SevenNet-0+D3(BJ) (machine-learned potential) gives monoclinic SnHfSr2O6 (No. 12) an average volume per atom of 13.6 A^3/atom.
PBE predicts that trigonal ordered Ga0.5Al0.5N (No. 156) (P3m1 order with 50% unlike pairs) has an average volume per atom of 11.2 A^3/atom.
PBE predicts that cubic InKCs2I6 (No. 225) has an average volume per atom of 48.2 A^3/atom.
PBE predicts that trigonal AlTi2La3O9 (No. 164) has an average volume per atom of 12.0 A^3/atom.
SevenNet-l3i5 (machine-learned potential) gives rhombohedral SnGaO2 (No. 166) (at 7.5 GPa) an average volume per atom of 12.8 A^3/atom.
PET-MAD-S 1.6 (machine-learned potential) predicts that Ba2ZrSi2O8 (P4bm) (-3% biaxial strain in the (001) plane) has an average volume per atom of 15.0 A^3/atom.
LDA predicts that monoclinic NiRhRu2 (No. 10) (at 5 GPa) has an average volume per atom of 12.4 A^3/atom.
LDA predicts that AgIn (P4/mmm) has an average volume per atom of 19.1 A^3/atom.
r2SCAN+D3(BJ) predicts that CdI2-type platinum(IV) selenide (remark: doubtful: it relaxed to a cell whose proportions differ from the given one's by over 8%) has an average volume per atom of 21.0 A^3/atom. When PtSe2 (P-3m1) is measured, the volume is 20.18 Å³/atom (diffraction).
LDA gives rhombohedral CdPbTe2 (No. 166) an average volume per atom of 29.1 A^3/atom.
PBE gives rhombohedral SbBN2 (No. 160) an average volume per atom of 11.0 A^3/atom.
PBEsol gives Sr2HfPbO6 (Amm2) an average volume per atom of 14.5 A^3/atom.
PBE gives rhombohedral ordered Sn0.25Si0.75 (No. 160) an average volume per atom of 24.0 A^3/atom.
GFN1-xTB (tight binding) predicts that Al5PAs4 (R3m) has an average volume per atom of 21.6 A^3/atom.
LDA gives rhombohedral Al4Rh (No. 166) an average volume per atom of 15.0 A^3/atom.
PET-MAD-S 1.6+D3(BJ) (machine-learned potential) predicts that monoclinic Zn2AsBr (No. 3) (-1.6% biaxial strain in the (001) plane) has an average volume per atom of 22.2 A^3/atom.
r2SCAN+D3(BJ) gives monoclinic ordered GaSe0.75S0.25 (No. 8) an average volume per atom of 23.7 A^3/atom.
PET-MAD-S 1.6 (machine-learned potential) gives tetragonal NiCu3 (No. 139) an average volume per atom of 11.2 A^3/atom.
PBEsol predicts that NiCuSn2 (P-3m1) has an average volume per atom of 17.4 A^3/atom.
r2SCAN predicts that orthorhombic GaSc4YN6 (No. 65) (+1.6% biaxial strain in the (010) plane) has an average volume per atom of 12.0 A^3/atom.
PBEsol predicts that lanthanum stannate pyrochlore has an average volume per atom of 13.9 A^3/atom.
rev-vdW-DF2 predicts that orthorhombic SiCN2H5BrCl2 (No. 25) (at 1.5 GPa) has an average volume per atom of 14.0 A^3/atom.
GFN1-xTB (tight binding) predicts that graphite (carbon) (No. 194) (-0.5% biaxial strain in the (0001) plane) has an average volume per atom of 8.5 A^3/atom. In the lab, unstrained C (P63/mmc) shows a volume of 8.82 Å³/atom (diffraction).
CHGNet 0.3.0 (machine-learned potential) gives monoclinic VTiSi4 (No. 13) (+2% uniaxial strain along [100]) an average volume per atom of 13.4 A^3/atom.
PBEsol predicts that β-quartz silicon(IV) oxide has an average volume per atom of 13.7 A^3/atom. In the lab, it shows a volume of 13.23 Å³/atom (diffraction).
MACE-MPA-0 (machine-learned potential) predicts that orthorhombic OsTl2Cl3Br3 (No. 42) has an average volume per atom of 31.1 A^3/atom.
SevenNet-l3i5 (machine-learned potential) gives cubic Rh (metallic rhodium) (No. 225) an average volume per atom of 14.2 A^3/atom. In experiments on it, the volume is 13.75 Å³/atom (diffraction).
PBE+U predicts that monoclinic Cr3As2O8 (No. 14) has an average volume per atom of 13.7 A^3/atom.
PET-OMAD-S (machine-learned potential) gives Nb5Si3 (P63/mcm) (at 8 GPa) an average volume per atom of 15.3 A^3/atom. In experiments on Nb5Si3 (I4/mcm) at ambient pressure, the volume is 15.91 Å³/atom (diffraction).
PBEsol predicts that orthorhombic TeSe (No. 63) has an average volume per atom of 26.2 A^3/atom.
r2SCAN predicts that Zr3TiZn8 (R3m) (+2.25% uniaxial strain along [0001]) has an average volume per atom of 16.2 A^3/atom.
PBE gives Ga3Sb2N (Cc) an average volume per atom of 22.7 A^3/atom.